Computed values

Ge4Se3S (space group Pmn21) by hybrid DFT (HSE06) → calculated E$_{gap}$ 1.1 eV; vs expt.: GeS0.25Se0.75 (alloy, Pnma): band gap = 1.27 eV (nanostructure, diffuse reflectance)
NiAg$_2$EuC$_{16}$N$_{12}$ (space group Pm) by hybrid DFT (HSE06) → calculated E$_{gap}$ 1.9 eV
Ca$_2$Cs$_7$H$_{11}$ (space group C2/m) by r²SCAN+rVV10 → calculated E$_{gap}$ 2.6 eV
AsTe$_3$ (space group R-3m) by hybrid DFT (HSE06) → calculated E$_{gap}$ 0.3 eV
WN$_{18}$ (space group P-3) by hybrid DFT (HSE06) → calculated E$_{gap}$ 2.7 eV
Sr$_4$NaO$_4$F (space group I4/m) by hybrid DFT (HSE06) → calculated E$_{gap}$ 5.0 eV
Al$_5$KO$_2$N$_4$ (space group I-4m2) by hybrid DFT (HSE06) → calculated E$_{gap}$ 5.1 eV
AlZn$_6$AgTe$_2$S$_6$ (space group Fmm2) by DFT (r2SCAN) → calculated E$_{gap}$ 1.9 eV
Mg$_{26}$AgSe$_{26}$At (space group F-43m) by HSEsol → calculated E$_{gap}$ 2.6 eV
monoclinic WO3 (space group P21/c) by hybrid DFT (HSE06) → calculated E$_{gap}$ 2.9 eV; vs expt.: band gap = 2.8 eV (n-type)
Ba$_7$Ge$_2$S$_6$ (space group Imm2) by hybrid DFT (HSE06) → calculated E$_{gap}$ 1.5 eV
PbPt$_{24}$Ni$_6$Er (space group P4/mmm) by DFT (r2SCAN) (remark: 4f levels left out) → calculated E$_{gap}$ 0.0 eV
Ir$_9$ThY$_2$ (space group R-3m) by DFT (r2SCAN) → calculated E$_{gap}$ 0.0 eV
Li2ScO2F (space group P-3m1) by hybrid DFT (HSE06) → calculated E$_{gap}$ 6.0 eV
Mo$_2$Hf$_3$Si$_3$ (space group P6$_3$/mcm) by DFT (r2SCAN) → calculated E$_{gap}$ 0.0 eV
Ti$_3$Si$_{21}$N$_{32}$ (space group P-6) by hybrid DFT (HSE06) → calculated E$_{gap}$ 2.7 eV
Ag$_2$NiY$_2$ (space group I4/mmm) by DFT (r2SCAN) → calculated E$_{gap}$ 0.0 eV
CrGaK$_3$N$_4$ (space group Pnna) by hybrid DFT (HSE06) → calculated E$_{gap}$ 2.0 eV
CaFe16Ge7O32 (space group Cm) by r²SCAN+U → calculated E$_{gap}$ 0.0 eV
BiPtBaK (space group Ama2) by HSEsol → calculated E$_{gap}$ 0.8 eV
Hf$_2$Pb$_2$Ge$_{11}$O$_{30}$ (space group P-31m) by hybrid DFT (HSE06) → calculated E$_{gap}$ 2.7 eV
Zr$_6$Sc$_6$Sr$_2$BaSb$_6$S$_3$ (space group Immm) by DFT (r2SCAN) → calculated E$_{gap}$ 0.0 eV
Be$_2$CuCo (space group P4/mmm) by DFT (r2SCAN) → calculated E$_{gap}$ 0.0 eV
Ga$_4$Ge$_3$O$_{12}$ (space group Pnma) by hybrid DFT (HSE06) → calculated E$_{gap}$ 4.0 eV
MgCa$_3$Ba$_4$Na$_2$B$_6$N$_{12}$ (space group C2/m) by hybrid DFT (HSE06) → calculated E$_{gap}$ 3.5 eV
RuTi$_{16}$Mg$_{15}$O$_{48}$ (space group R3) by G0W0 with spin-orbit coupling → calculated E$_{gap}$ 2.6 eV
GeSCl$_2$ (space group Pna2$_1$) by an optimally tuned hybrid with spin-orbit coupling → calculated E$_{gap}$ 6.4 eV
Zn$_2$PtNb$_4$ (space group Cmmm) by DFT (r2SCAN) → calculated E$_{gap}$ 0.0 eV
V$_3$GdO$_6$ (space group Pnma) by hybrid DFT (HSE06) → calculated E$_{gap}$ 2.7 eV
Ta$_2$ZnN$_4$ (space group Fd-3m) by DFT (r2SCAN) → calculated E$_{gap}$ 0.6 eV
NbS$_8$P$_2$ (space group Cmce) by r²SCAN+rVV10 → calculated E$_{gap}$ 1.6 eV
YCa$_2$LiO$_4$ (space group I4$_1$/amd) by hybrid DFT (HSE06) → calculated E$_{gap}$ 5.5 eV